In experiments on CoCr2O4 (Fd-3m), the density is 5.14 g/cm³ (298 K).
Q: What does PBE give for cobalt chromite [No. 216]?
A: The volumetric mass density is 5.122 g/cm³, the average nearest-neighbor distance is 1.984 Å, the lattice parameter along the a axis is 8.380 Å and the Cr-site bond length averaged over the 6 nearest neighbours is 2.005 Å.

Q: What does MACE-MPA-0+D3(BJ) (machine-learned potential) give for WMoS4 [R3m] (+2.4% biaxial strain in the (0001) plane)?
A: The total energy per atom referenced to zero strain is 20.26 meV/atom and the avg. in-plane stress (+ = tension) is 7.276 GPa.

Q: What does PBE+D3(BJ) give for Rb4PBr [P-6m2]?
A: The cell volume per atom is 37.1 Å³/atom.

Task: estimate the RPBE result for BaWSb₂ [No. 139].
Answer: calculated band gap E_g 0.00 eV

Task: estimate the PW91 result for AlB2-type ZrB2 [P6/mmm].
Answer: calculated band gap E_g 0.00 eV

Task: estimate the PBEsol result for TaRuIrCo [Pmmm] (-0.5% biaxial strain in the (100) plane).
Answer: cell volume per atom 13.5 Å³/atom

Q: What does SevenNet-l3i5 (machine-learned potential) give for Pb₂SnZrO₆ [No. 123] (remark: without LO-TO splitting)?
A: The ω_max(Γ) is 712 cm⁻¹.

Task: estimate the PBEsol result for an atomically thin sheet of Ta₃Se₄S₂.
Answer: density of states within about 0.2 eV of the Fermi energy 0.498 states/eV per atom

When unstrained SnO2 (rutile, P42/mnm) is measured, the highest zone-centre phonon is 782 cm⁻¹ (single crystal, B2g).
Task: estimate the rigid-ion Morse (force field) result for rutile stannic oxide [No. 136] ((001) plane strained biaxially by +1.5%) (remark: without LO-TO splitting).
Answer: ω_max(Γ) 823 cm⁻¹

When LiCoPO4 (Pnma) is measured, the ordered moment is 3.35 μB (olivine, for Co).
Task: estimate the HSE06 result for olivine lithium cobalt phosphate.
Answer: largest single-site spin moment (m_max) 2.743 μB

Experimentally, unstrained KYF4 (P32) has a volume of 16.39 Å³/atom (293 K, diffraction).
Task: estimate the PBEsol result for KYF4 [R-3m] (-2.4% uniaxial strain along [11-20]).
Answer: cell volume per atom 15.5 Å³/atom

Q: What does PBE give for delta-vanadium mononitride?
A: The density of states within about 0.2 eV of the Fermi energy is 0.850 states/eV per atom.